Calculated properties

## Ta2CrScO8 [Imm2, no. 44]
HSE results
highest magnetic moment on any atom: 2.48 μ_B
net magnetization: 0.00 T
ferromagnetic stabilization energy relative to the lowest competing magnetic order: -1 meV per magnetic atom

## Fe12SiO32P7 [P1, no. 1]
r²SCAN+U results
remark: the magnetic order is undecided
highest magnetic moment on any atom: 3.93 μ_B
net magnetization: 0.02 T
ferromagnetic stabilization energy relative to the lowest competing magnetic order: -15 meV per magnetic atom

## copper molybdate [C2/c, no. 15]
r²SCAN+U results
highest magnetic moment on any atom: 0.67 μ_B
net magnetization: 0.12 T
ferromagnetic stabilization energy relative to the lowest competing magnetic order: 1.9 meV per magnetic atom

## Fe3Pt [Pm-3n]
BEEF-vdW results
highest magnetic moment on any atom: 2.86 μ_B
net magnetization: 1.92 T
magnitude of the spin polarisation P at the Fermi energy: 69 %
ferromagnetic stabilization energy relative to the lowest competing magnetic order: 180 meV per magnetic atom
measured: Fe3Pt (Cu3Au (L1_2) type, ordered, Pm-3m): saturation moment per atom 2.2 μB (extrapolated to 0 K, magnetization); Fe3Pt (Pm-3m): ordered moment 2.7 μB (for Fe)

## Ga2Co3Y [Cmmm, no. 65]
r²SCAN results
highest magnetic moment on any atom: 1.80 μ_B
net magnetization: 0.00 T
magnitude of the spin polarisation P at the Fermi energy: 0.00 %
ferromagnetic stabilization energy relative to the lowest competing magnetic order: -18 meV per magnetic atom

## GdLa23O32Cl8 [P4mm, no. 99]
r²SCAN results
remark: the magnetic order is undecided
highest magnetic moment on any atom: 6.81 μ_B
net magnetization: 0.07 T
ferromagnetic stabilization energy relative to the lowest competing magnetic order: 0.0 meV per magnetic atom

## double perovskite RhCuLa2O6
r²SCAN results
highest magnetic moment on any atom: 0.79 μ_B
net magnetization: 0.19 T
ferromagnetic stabilization energy relative to the lowest competing magnetic order: 28 meV per magnetic atom

## Mn2Fe3Co4Pd9 [P4/mmm]
r²SCAN results
remark: the magnetic order is undecided
highest magnetic moment on any atom: 3.73 μ_B
net magnetization: 1.29 T
magnitude of the spin polarisation P at the Fermi energy: 57 %
ferromagnetic stabilization energy relative to the lowest competing magnetic order: 2 meV per magnetic atom

## Co5Si [Pmmn, no. 59]
r²SCAN results
highest magnetic moment on any atom: 1.81 μ_B
net magnetization: 1.48 T
magnitude of the spin polarisation P at the Fermi energy: 58 %
ferromagnetic stabilization energy relative to the lowest competing magnetic order: 52 meV per magnetic atom

## CuPt8Ni3 [C2/m, no. 12]
r²SCAN results
highest magnetic moment on any atom: 1.10 μ_B
net magnetization: 0.36 T
magnitude of the spin polarisation P at the Fermi energy: 42 %
ferromagnetic stabilization energy relative to the lowest competing magnetic order: 16 meV per magnetic atom

## TcSn4Hg3Ag8Te8Se8 [C2, no. 5]
r²SCAN+rVV10 results
highest magnetic moment on any atom: 3.04 μ_B
net magnetization: 0.00 T
ferromagnetic stabilization energy relative to the lowest competing magnetic order: -80 meV per magnetic atom

## Sc2Ti2C3 [C2/m]
r²SCAN results
remark: the magnetic order is undecided
highest magnetic moment on any atom: 0.04 μ_B
net magnetization: 0.05 T
magnitude of the spin polarisation P at the Fermi energy: 27 %

## Ga5Y4Ba [Cmcm, no. 63]
r²SCAN+rVV10 results
remark: the magnetic order is undecided
highest magnetic moment on any atom: 0.14 μ_B
net magnetization: 0.03 T
magnitude of the spin polarisation P at the Fermi energy: 17 %

## LaCaSi2 [Pmmn, no. 59]
r²SCAN results
remark: the magnetic order is undecided
highest magnetic moment on any atom: 0.17 μ_B
net magnetization: 0.06 T
magnitude of the spin polarisation P at the Fermi energy: 21 %
ferromagnetic stabilization energy relative to the lowest competing magnetic order: 2 meV per magnetic atom

## TiMn2Si4O12 [P-1, no. 2]
r²SCAN+U+rVV10 results
highest magnetic moment on any atom: 4.09 μ_B
net magnetization: 0.00 T
ferromagnetic stabilization energy relative to the lowest competing magnetic order: -30 meV per magnetic atom

## mullite-type Fe4Bi2O9
HSE results
highest magnetic moment on any atom: 3.99 μ_B
net magnetization: 0.00 T
ferromagnetic stabilization energy relative to the lowest competing magnetic order: -186 meV per magnetic atom
measured: ordered moment 3.52 μB (single crystal, for Fe, 15 K, single-crystal neutron diffraction)

## Zr6Tb6N11 [R-3m, no. 166]
r²SCAN results
remark: 4f moments left out; the magnetic order is undecided
highest magnetic moment on any atom: 0.07 μ_B
net magnetization: 0.02 T
magnitude of the spin polarisation P at the Fermi energy: 8 %

## Ir2FeLi [Fm-3m, no. 225]
r²SCAN results
highest magnetic moment on any atom: 3.20 μ_B
net magnetization: 0.00 T
magnitude of the spin polarisation P at the Fermi energy: 0.00 %
ferromagnetic stabilization energy relative to the lowest competing magnetic order: -105 meV per magnetic atom

## Mn2Tl2O7 [Fd-3m, no. 227]
r²SCAN results
highest magnetic moment on any atom: 2.55 μ_B
net magnetization: 0.58 T
ferromagnetic stabilization energy relative to the lowest competing magnetic order: 5 meV per magnetic atom
measured: ordered moment 2.907 μB (for Mn, neutron powder diffraction), saturation magnetisation 0.4 T

## Co4PdGa2Al3 [P4/mmm]
r²SCAN results
highest magnetic moment on any atom: 0.92 μ_B
net magnetization: 0.00 T
magnitude of the spin polarisation P at the Fermi energy: 0.00 %
ferromagnetic stabilization energy relative to the lowest competing magnetic order: -12 meV per magnetic atom

## Ti4Sb3Te [P6_3/mmc, no. 194]
r²SCAN results
highest magnetic moment on any atom: 0.90 μ_B
net magnetization: 0.00 T
magnitude of the spin polarisation P at the Fermi energy: 0.00 %
ferromagnetic stabilization energy relative to the lowest competing magnetic order: -42 meV per magnetic atom

## In13GdSe21 [P3, no. 143]
r²SCAN+rVV10 results
remark: the magnetic order is undecided
highest magnetic moment on any atom: 6.98 μ_B
net magnetization: 0.08 T
ferromagnetic stabilization energy relative to the lowest competing magnetic order: 0.0 meV per magnetic atom

## GdHS [P-6m2]
r²SCAN results
highest magnetic moment on any atom: 6.84 μ_B
net magnetization: 0.00 T
ferromagnetic stabilization energy relative to the lowest competing magnetic order: -4 meV per magnetic atom

## VSiO3 [C2/c, no. 15]
r²SCAN results
highest magnetic moment on any atom: 2.20 μ_B
net magnetization: 0.00 T
ferromagnetic stabilization energy relative to the lowest competing magnetic order: -193 meV per magnetic atom